First-principles data

Ga₂GeO₅ (space group #58) | HSE | mean atomic volume 12.3 Å^3/atom
AgIn₂AsSe₂ (space group #119) | r²SCAN | mean atomic volume 28.2 Å^3/atom
Pr2CF2 (space group P-3m1) | r²SCAN+rVV10 | mean atomic volume 17.2 Å^3/atom
nitrosyl bromide (space group #62) | optB86b-vdW | mean atomic volume 20.5 Å^3/atom
HfTe (space group P4/nmm) | r²SCAN | mean atomic volume 25.8 Å^3/atom
BaMg₃SiN₄ (space group #8) | r²SCANh | mean atomic volume 13.0 Å^3/atom
MgGaON (space group #29) | HSE | mean atomic volume 11.7 Å^3/atom
intermetallic LaGaBi₂ (space group #191) | r²SCAN | mean atomic volume 29.7 Å^3/atom; vs experimental value: volume = 29.10 Å³/atom (295 K, diffraction)
intermetallic Hf₂Zn (space group #139) | r²SCAN | mean atomic volume 19.4 Å^3/atom
YInS3 (space group Pnma) | r²SCAN | mean atomic volume 22.1 Å^3/atom
yttrium copper telluride Y₇Cu₂Te₂ (space group #44) | r²SCAN+rVV10 | mean atomic volume 26.9 Å^3/atom
palladium gold telluride Pd₂AuTe₆ (space group #162) | rev-vdW-DF2 | mean atomic volume 25.2 Å^3/atom
CNGS (CNGS) | HSE | mean atomic volume 12.4 Å^3/atom
PbLa2S4 (space group I-42d) | r²SCAN+rVV10 | mean atomic volume 24.1 Å^3/atom
tantalum gallium carbide Ta₂Ga₄C₅ (space group #166) | r²SCAN | mean atomic volume 11.7 Å^3/atom
YMgNi4 (space group F-43m) | GGA-PBEsol | mean atomic volume 13.7 Å^3/atom